Calculated properties

[LDA] Zr₆PtPd [No. 200]: volume = 19.2 Å³ per atom
[r2SCAN+D4] Sr₂Au₄ZnAgAl₄ [No. 12], at 1 gigapascals: density of states within about 0.4 eV of the Fermi level = 0.300 states/eV per atom
[HSE06] HgCd4Se4Te [Imm2]: formation energy = -0.64 eV per atom
[MACE-MPA-0 (machine-learned potential)] Te₂SeSO₈ [No. 8]: formation energy = -1.15 eV per atom
[PBEsol] CsAlC₂S₆ [No. 148] (remark: without LO-TO splitting): highest zone-center phonon = 904 cm⁻¹
[PET-OMat-S (machine-learned potential)] ZnZrRuRh [F-43m] (remark: without LO-TO splitting): highest zone-center phonon = 183 cm⁻¹
[HSE06+D3] AtCl₃ [No. 36], +5.4% shear deformation between [100] and [001] (remark: doubtful: it relaxed to a cell whose proportions differ from the given one's by over 8%): computed band gap = 2.50 eV
[PET-OMat-S (machine-learned potential)] Nb5As2P3 [P-6m2] (remark: without LO-TO splitting): highest zone-center phonon = 388 cm⁻¹
[revTPSS] Cs2N3Br [P4/mbm] (remark: doubtful): electron effective mass = 0.72 electron masses
[r2SCAN] fluorite cerium dioxide, biaxial ε_∥ = -1.5%, (110) plane: volume = 13.2 Å³ per atom; vs experiment: unstrained CeO2 (Fm-3m): volume = 13.18 Å³/atom (298 K, diffraction)
[vdW-DF-cx] Ti₃TaN [No. 221]: bulk modulus = 191 GPa
[HSE06] BeZn₃Te₄ [No. 215], biaxial ε_∥ = +1.5%, (001) plane: computed smallest direct gap = 2.551 eV
[PBEsol] In₄NAs₂Bi [No. 82]: bulk modulus = 60 GPa
[N12] zincblende mercury selenide, uniaxial ε_[111] = -1.5%, ε_⊥ = 0: energy relative to the unstrained cell = 1.722 meV/atom, uniaxial stress, positive in tension = -1.152 GPa
[MACE-MPA-0 (machine-learned potential)] calcium disulfide (CaS₂) [No. 71] (remark: without LO-TO splitting): highest zone-center phonon = 445 cm⁻¹
[HSE06] Ga3AlP3Sb [Cm]: lattice constant a = 13.20 Å, lattice constant b = 3.982 Å, lattice constant c = 6.905 Å, density = 4.189 g/cm³, mean distance to the nearest neighbour = 2.395 Å, β of the conventional cell = 100.0 °
[PBEsol] zincblende manganese mononitride: volume = 9.3 Å³ per atom
[PBEsol] SrTiO3 [P21/m] (remark: without LO-TO splitting): highest zone-center phonon = 833 cm⁻¹; vs experiment: SrTiO3 (cubic perovskite, Pm-3m): highest zone-centre phonon = 546 cm⁻¹ (earlier experimental reports)
[revTPSS] ZrAu [P4/nmm]: density of states within about 0.4 eV of the Fermi level = 0.546 states/eV per atom
[r2SCAN] ZrPt₃Si₂ [No. 191], in the ZrCo₃Si₂ lattice (remark: without LO-TO splitting): highest zone-center phonon = 675 cm⁻¹
[PBEsol] MgTiGa₂ [No. 123]: elastic constant C13 = 59.78 GPa, elastic constant C33 = 177.4 GPa, elastic constant C44 = 69.12 GPa, Poisson's ratio (Hill average) = 0.211, longitudinal speed of sound in a polycrystal = 5.742 km/s, transverse speed of sound in a polycrystal = 3.475 km/s
[PBEsol] CaGa₃Al [No. 107], at 4 gigapascals: density of states within about 0.2 eV of the Fermi level = 0.181 states/eV per atom
[HSE06] Au2B [P63/mmc]: density of states within about 0.2 eV of the Fermi level = 0.250 states/eV per atom
[PET-OMat-S (machine-learned potential)] In₂Ga₄As₃Sb₃ [No. 156]: lowest optical phonon at the zone centre (negative if imaginary) = 26.81 cm⁻¹